Hf2SSe3 [P3m1]; MACE-MPA-0+D3(BJ) (machine-learned potential) (remark: without LO-TO splitting); highest optical phonon frequency at Γ 303 1/cm
NiAs-type molybdenum mononitride [P63/mmc]; LDA; volume per atom 9.6 Å3/atom [experiment: MoN (P63mc): volume = 10.01 Å³/atom (diffraction)]
ordered Ga0.2Sc0.8N [I4/m]; WC (remark: doubtful); electron effective mass 0.34 m_0
CoTi [Pm-3m]; PBEsol; D_calc 6.960 g cm⁻³; mean nearest-neighbor separation 2.548 Å; a-axis length 2.943 Å; average of the 8 shortest interatomic distances from the Ti site 2.548 Å [experiment: a = 2.986 Å (powder, X-ray diffraction)]
Fe3PtNi8 [Pmmm], +3% biaxial strain in the (100) plane, other dimensions held; PBEsol; total magnetic moment per atom 1.19 μB per atom
ordered Sn0.125Si0.875 [P-43m], +1% [110] uniaxial strain; PET-OMat-S (machine-learned potential); volume per atom 22.2 Å3/atom
cubic lead hafnium oxide; r2SCAN+rVV10; volume per atom 14.0 Å3/atom [experiment: PbHfO3 (Pbam): volume = 14.12 Å³/atom (diffraction)]
Hf2O9Sr3Zr [P4/mmm]; LDA; volume per atom 13.6 Å3/atom
niobium oxide trichloride (NbOCl3) [P42/mnm], under 3 GPa pressure; r2SCAN+D3(BJ); calculated minimum direct band gap 2.787 eV
BiS4SbSn, nanosheet; HSE06@PBE; calculated band gap 1.01 eV
TlGaOSe [Pmm2]; PBEsol; D_calc 6.921 g cm⁻³; mean nearest-neighbor separation 2.206 Å; a-axis length 3.069 Å; length of lattice vector b 3.693 Å; c-axis length 7.813 Å; average of the 2 shortest interatomic distances from the Tl site 2.686 Å
ordered Ga0.5Al0.5N [P3m1]; BLYP; volume per atom 11.5 Å3/atom
Hf2S2SeTe, nanosheet, biaxial in-plane strain ε = +1.5%; r2SCAN; hole conductivity effective mass (directional harmonic mean) 0.249 m_0; E_strain 4.738 meV atom⁻¹; mean normal membrane stress (tension positive) 1.267 N/m
α-aluminium; LDA; aggregate shear-wave velocity V_S 3.491 km/s; Debye temperature from elastic constants 463.6 K [experiment: transverse speed of sound = 3.04 km/s (298 K), Debye temperature = 394 K (fcc, mean value)]
BaO6SrZr2 [Pmm2], (001) in-plane biaxial strain of -1.5%; PBE; calculated band gap 3.41 eV
GeHfSiZr [Pmm2]; PBE; density of states within about 0.2 eV of the Fermi energy 0.417 states/eV per atom
ordered InAs0.75P0.25 [P-43m], (001) in-plane biaxial strain of +1.6%; PBE; D_calc 5.077 g cm⁻³; mean nearest-neighbor separation 2.645 Å; minimum distance from As to its nearest neighbors 2.684 Å; distance from arsenic to the furthest atom in its first coordination sphere 2.685 Å; strain along the (001) plane normal -1.782 %
Al2InN4Sc [P1], 67% unlike-species pairs, P1 ordering; PBE; volume per atom 12.7 Å3/atom
Al2CoCu [P4/mmm]; SCAN; total magnetic moment per atom 0.15 μB per atom
4H-zinc monosulfide, -2.25% biaxial strain in (0001), no Poisson relaxation; PET-OMat-S (machine-learned potential); E_strain 11.28 meV atom⁻¹; avg. in-plane stress (+ = tension) -4.152 GPa
ordered Ga1.5Al0.5O3 [Cm], (001) in-plane biaxial strain of -0.8%; PBEsol; a-axis length 12.10 Å; length of lattice vector b 3.001 Å; c-axis length 5.795 Å; D_calc 5.392 g cm⁻³; mean nearest-neighbor separation 1.833 Å; minimum distance from Ga to its nearest neighbors 1.822 Å
Cd3SeTe3Zn [R3m]; Stillinger-Weber (force field); volume per atom 30.9 Å3/atom
Cu3Ni2 [I4/mmm]; PBEsol (remark: doubtful); density of states within about 0.2 eV of the Fermi energy 0.796 states/eV per atom
lanthanum chromium triantimonide (LaCrSb3) [Pbcm]; PBE; formation enthalpy -0.51 eV per atom
CaPd5 [P6/mmm]; PBE; volume per atom 18.6 Å3/atom [experiment: volume = 16.15 Å³/atom (diffraction)]
AgLi3 [I4/mmm]; PBEsol; bulk modulus B 29 GPa
zinc-blende InP [F-43m], +2% biaxial strain in the (001) plane; PBE+D4; electron effective mass 0.04 m_0 [experiment: unstrained InP (F-43m): electron mass = 0.077 m_e (conductivity)]
zinc-blende GaAs [F-43m]; GW (G0W0@PBE); calculated band gap 1.34 eV [experiment: band gap = 1.4 eV (300 K)]
rock-salt hafnium(IV) carbide; r2SCAN; density of states within about 0.2 eV of the Fermi energy 0.118 states/eV per atom; G_VRH 197.6 GPa; VRH Young's modulus 470.5 GPa; elastic stiffness c11 534.8 GPa; elastic stiffness c12 112.5 GPa; elastic stiffness c44 189.1 GPa [experiment: shear modulus = 179 GPa (rock salt), Young's modulus = 424 GPa (rock salt), C11 = 500 GPa (B1 NaCl, 298 K), C12 = 114 GPa (B1 NaCl, 298 K), C44 = 180 GPa]
cubic trisilicon tetranitride; PBE; volume per atom 8.5 Å3/atom [experiment: Si3N4 (P63/m): volume = 10.39 Å³/atom (150 K, diffraction)]
Cl6Cs3Sc [Fm-3m]; r2SCAN; volume per atom 37.4 Å3/atom [experiment: volume = 34.44 Å³/atom (293 K, diffraction)]
Hf2Rh [I4/mcm], +2% biaxial strain in (100), no Poisson relaxation; PET-OMAD-S (machine-learned potential); E_strain 11.44 meV atom⁻¹; avg. in-plane stress (+ = tension) 4.735 GPa